Calculated properties

1T-VSe2 / PBE+D3 / orientation-averaged shear modulus G 34.2 GPa / Young's modulus (isotropic average) 82.3 GPa / ν (polycrystalline) 0.203 / second-order elastic constant C11 142 GPa / second-order elastic constant C12 24.0 GPa / second-order elastic constant C13 22.3 GPa
hcp Hf (P63/mmc) / r2SCAN+D3 / cell parameter a 3.183 Å / lattice parameter c 5.025 Å; vs measured: a = 3.2, c = 5.06 Å (hcp, 293 K)
cubic perovskite CaZrO3, with r2SCAN cell and atomic positions / AFQMC / cohesion energy 6.68 eV atom⁻¹
Fe2SiO4 (Pnma) / RPBE (remark: in its own antiferromagnetic order) / net magnetic moment μ 0.0 μB per atom
Li2MoO3(TeO3) (P21/c), with r2SCAN cell and atomic positions / PBE0 / calculated minimum direct band gap 5.10 eV
Ni2MnIn (Fm-3m), on the r2SCAN structure / RPA / cohesion energy 3.58 eV atom⁻¹
gold iodide (AuI) (P42/ncm) / rVV10 / cell parameter a 4.368 Å / lattice parameter c 13.905 Å; vs measured: a = 4.36 Å (AuI type, tetragonal)
cubic CsSnCl3, lattice parameters and atomic positions from r2SCAN+rVV10 / CAM-B3LYP / calculated minimum direct band gap 3.62 eV; vs measured: band gap = 2.83 eV (cubic perovskite, powder, 300 K, UV-visible diffuse reflectance)
rhenium boride (ReB4) (P63/mmc) / vdW-DF3-opt2 / bulk elastic modulus 315 GPa
Lu5In3 (P63/mcm) / GGA-PBEsol / E_f -0.4 eV atom⁻¹
hcp Sc (P63/mmc) / PBE0 / second-order elastic constant C33 143 GPa / second-order elastic constant C44 41.8 GPa / second-order elastic constant C66 38.0 GPa; vs measured: C33 = 107 GPa (hexagonal, single crystal, 298 K), C44 = 27.7 GPa (295 K, measured values compiled by Hearmon), C66 = 26.8 GPa (hcp, single crystal, 298 K)
C14 HfAl2 (P63/mmc) / HSE06+D3 / cell parameter a 5.170 Å / lattice parameter c 8.535 Å; vs measured: a = 5.241, c = 8.674 Å (powder X-ray diffraction)
thallium copper niobium selenide (Tl3CuNb2Se12) (P21/c) / revPBE+D3 (remark: D3 may have made this false) / calculated VBM–CBM gap 0.9 eV
pretulite (ScPO4) / vdW-DF2 / volume per atom 11 Å³ per atom; vs measured: volume = 10.50 Å³/atom (diffraction)
omeiite (OsAs2) (Pnnm) / r2SCAN0 / volume per atom 17 Å³ per atom; vs measured: volume = 16.66 Å³/atom (298 K, diffraction)
α-Cr / GGA-PBEsol / second-order elastic constant C33 540 GPa / second-order elastic constant C44 107 GPa / second-order elastic constant C66 107 GPa; vs measured: C44 = 100.8 GPa (bcc, single crystal, 298 K, adiabatic)